DFT results

[HSE] SnHfO4 (Cmmm), under 9 GPa: volume = 11.8 Å³ per atom
[HSE] Sn8Au2PdNi (I4/mmm): volume = 23.3 Å³ per atom
[HSEsol] KRbCsSb (F-43m): volume = 40.8 Å³ per atom
[PET-OMAD-S (machine-learned potential)] GaSn2Zr (I4/mmm): volume = 20.8 Å³ per atom
[GGA-PBEsol] Bi2TeS3 (P1): volume = 28.7 Å³ per atom
[r²SCAN+rVV10] Tl2O (P-3m1): volume = 22.9 Å³ per atom; vs experiment: Tl2O (R-3m): volume 22.51 Å³/atom (diffraction)
[r²SCAN+D3(BJ)-ATM+SOC] In2Sc3YN6 (P3m1), +3% (10-10) biaxial strain: volume = 12.8 Å³ per atom
[GGA-PBEsol] RbBr2 (I4/mmm): volume = 39.0 Å³ per atom
[HSE] Zr2Ti2N (P4/mmm): volume = 16.2 Å³ per atom
[HSEsol] CV2 (P-3m1): volume = 10.3 Å³ per atom; vs experiment: CV2 (Pbcn): volume 10.99 Å³/atom (diffraction)
[r²SCAN] VMoIr6 (Fm-3m): volume = 14.2 Å³ per atom
[PET-MAD-S 1.6 (machine-learned potential)] Ti3Ge5As (C2): volume = 15.9 Å³ per atom
[GGA-PBEsol] TiZr3Si4 (Cm) (remark: doubtful: it relaxed to a cell whose proportions differ from the given one's by over 8%): volume = 16.6 Å³ per atom
[GGA-PBEsol] pyrite-type RuS2 (Pa-3): volume = 14.5 Å³ per atom; vs experiment: volume 14.72 Å³/atom (diffraction)
[PET-MAD-S 1.6 (machine-learned potential)] LiAgAl2S4 (I-4): volume = 20.6 Å³ per atom
[r²SCAN] SnSiGe2 (P3m1): volume = 24.9 Å³ per atom
[PET-OMat-S (machine-learned potential)] ZnSe (P4_2/mnm): volume = 24.9 Å³ per atom; vs experiment: ZnSe (F-43m): volume 22.55 Å³/atom (diffraction)
[GGA-PBEsol] NiMo3Nb4 (Pmmm): volume = 15.8 Å³ per atom
[GGA-PBEsol] Ag2ZnSiS2Se2 (C2): volume = 21.7 Å³ per atom
[r²SCAN+rVV10] Sn2W2SSe7 (P3m1): volume = 22.7 Å³ per atom
[r²SCAN] KAgTe (P-6m2): volume = 32.4 Å³ per atom
[r²SCAN] CrCoNi3 (Cm): volume = 10.9 Å³ per atom
[HSE] CuAuTiHf (P4mm): volume = 16.8 Å³ per atom
[r²SCAN] Ba2Se2S (P-1): volume = 33.2 Å³ per atom
[MS-PBEl] Pd2CaSrSi2 (P4mm): volume = 22.0 Å³ per atom
[BEEF-vdW] Mg2AgZn2Hg (C2/m), +2.25% biaxial strain in the (001) plane: volume = 20.1 Å³ per atom
[BLYP] TiZrBa2Se6 (Fm-3m): volume = 29.2 Å³ per atom
[rev-vdW-DF2] SnLiCsBr6 (P312): volume = 38.1 Å³ per atom
[r²SCAN] RuCu4Al5 (P4/mmm): volume = 13.0 Å³ per atom
[MACE-MPA-0 (machine-learned potential)] Sc2C (P6_3mc): volume = 17.7 Å³ per atom
[GGA-PBEsol] SnLiP (R-3m): volume = 20.2 Å³ per atom
[Tersoff (force field)] SiGe (P-6m2): volume = 21.3 Å³ per atom